Calculated properties

DFT-PBEsol run on Hf4CN (space group Cmmm), (100) surface, 11.4 Å film (remark: doubtful: it includes the strain energy of another functional's geometry) finished: E_surf = 2.72 J m-2
DFT-PBE run on PbCsBrCl2 (space group Pmn2_1) finished: electron effective mass = 0.79 m0
r²SCAN+D3(BJ) run on Sn4S5Se3 (space group P1), Sb substituting for S (site 5 of 5), 1 in 10 (remark: doubtful: it includes the strain energy of another functional's geometry) finished: ΔE_sub = 2.20 eV
HSE06@PBE run on Ge2N2O (space group Cmc2_1), (010) face, film 8.7 angstroms in thickness finished: calculated lowest direct band-gap energy E_dir = 2.954 eV
DFT-r2SCAN run on ordered In0.5Ga0.5Se (space group R3m), two-dimensional (2D) nanosheet, 3 ML (remark: doubtful: it includes the strain energy of another functional's geometry) finished: cleavage energy = 0.03 J m-2
DFT-PBEsol run on face-centered cubic gold, (110) face, film 10.1 angstroms in thickness finished: avg. NN distance r_NN = 2.817 Å, film thickness measured between the outermost atomic centers = 8.465 Å, minimum nearest-neighbour distance = 2.806 Å
DFT-HSE06 run on AuCu3OS (space group R3m), (11-20) surface, 6.6 Å film finished: EA = 3.78 eV
DFT-HSE06 run on PbAs2O6 (space group P-31m) finished: calculated bandgap energy = 3.38 eV
AM05 run on bcc tungsten finished: average volume per atom = 15.6 Å³/atom [experiment: volume 15.85 Å³/atom (298 K, diffraction)]
DFT-PBEsol run on PtSnSeS3, two-dimensional (2D) nanosheet finished: mixing energy relative to isostructural SnPtSe4 and SnPtS4 sheets = -1.737 meV atom⁻¹
DFT-PBEsol run on Fe2TeSO8F2 (space group C2) finished: calculated widest DOS gap near the Fermi level E_F = 1.016 eV, calculated electronic gap between occupied and empty levels = 1.016 eV
DFT-PBEsol run on BiSb3Se2Te4 (space group Pm) (remark: doubtful: it includes the strain energy of another functional's geometry) finished: E_f = -0.15 eV per atom
DFT-PBE run on ordered PtGe0.5Si0.5 (space group Pmn2_1), (100) face, film 3.7 angstroms in thickness finished: work function φ = 4.83 eV
DFT-r2SCAN run on Nb2Hf3C5 (space group R-3m), Sc_Hf (site 1 of 2), 16.7% Sc-doped finished: DOS near E_F (about ±0.4 eV) = 0.242 states/eV per atom
DFT-r2SCAN run on Co2PtNi (space group Pmmm), neutral C interstitial, 32-atom cell finished: DOS near E_F (about ±0.4 eV) = 0.809 states/eV per atom, spin polarization near the Fermi level = -66.99 %, largest local spin magnetic moment μ_spin = 2.091 μB
DFT-r2SCAN run on ordered Na0.25Li0.75F (space group Pm-3m) finished: ω_max(Γ) of the simulation cell = 490.5 cm-1, alloy formation enthalpy from the Fm-3m parent compounds LiF and NaF = 73.75 meV atom⁻¹
revPBE run on layered α-lithium aluminate, (11-20) face, film 8.5 angstroms in thickness finished: ionization potential (IP) = 5.74 eV
SevenNet-0 (machine-learned potential) run on MgCd2ZnS4 (space group Pm) finished: bulk modulus = 55 GPa
DFT-r2SCAN run on ZnO (zinc oxide) (space group P4_2/mnm) finished: lattice parameter a = 5.513 Å, unit-cell edge length c = 3.249 Å
DFT-PBEsol run on ordered W0.25Mo0.75Se0.25Te1.75 (space group P3m1) (remark: doubtful: it includes the strain energy of another functional's geometry) finished: E_f = -0.22 eV per atom
r²SCAN+SOC run on WRuSi (space group P31m), Al substituting for Si (3-fold site), 1 in 9 (remark: doubtful: the average over energy may be far from the value at the Fermi level itself, and can even change the other way) finished: DOS near E_F (about ±0.4 eV) = 0.777 states/eV per atom
DFT-r2SCAN run on SiGe2C2 (space group Cm) (remark: doubtful: it includes the strain energy of another functional's geometry) finished: alloy formation enthalpy from the Cm parent compounds Si3C2 and Ge3C2 = 71.37 meV atom⁻¹
DFT-PBEsol run on Zn3CaO4 (space group Amm2), (010) face, film 11.8 angstroms in thickness finished: ionization potential (IP) = 5.37 eV
DFT-r2SCAN run on α-titanium (space group P6_3/mmc), substitutional vanadium, 1 of 36 replaced finished: ΔE_sub = 0.56 eV
DFT-PBEsol run on AgPd2AuSn2 (space group P-3m1), (10-10) surface, 4.0 Å film finished: avg. NN distance r_NN = 2.635 Å, film thickness measured between the outermost atomic centers = 2.970 Å, minimum nearest-neighbour distance = 2.553 Å
DFT-PBEsol run on wurtzite copper(I) iodide (space group P6_3mc), (10-10) face, film 3.6 angstroms in thickness finished: E_surf = 0.15 J m-2
DFT-PBE run on ordered Ta0.5Nb0.5, thin (010)-oriented layer, t_film ≈ 14 Å, surface ∥ parent {110}_cubic, outermost Nb → V finished: work function φ = 4.58 eV
PBE+D3(BJ) run on CdCl2 (cadmium chloride) (space group R-3m), two-dimensional (2D) nanosheet, 3 ML finished: EA = 4.34 eV
DFT-r2SCAN run on RbO3I (space group R3m) finished: average volume per atom = 18.7 Å³/atom [experiment: RbO3I (Pm-3m): volume 18.47 Å³/atom (diffraction)]
DFT-r2SCAN run on alpha-tin monoxide (space group P4/nmm), N_O, 25% N-doped finished: DOS near E_F (about ±0.4 eV) = 0.176 states/eV per atom
rev-vdW-DF2 run on W2MoReS8 (space group Pmm2) finished: DOS near E_F (about ±0.4 eV) = 0.245 states/eV per atom
DFT-PBE run on Ga5As3Sb2 (space group C2), (100) surface, 14.1 Å film finished: calculated lowest direct band-gap energy E_dir = 0.854 eV [experiment: GaAs0.6Sb0.4 (alloy, F-43m): band gap 0.95 eV (298 K, E0 transition; flash-evaporated films and bulk samples, optical measurement)]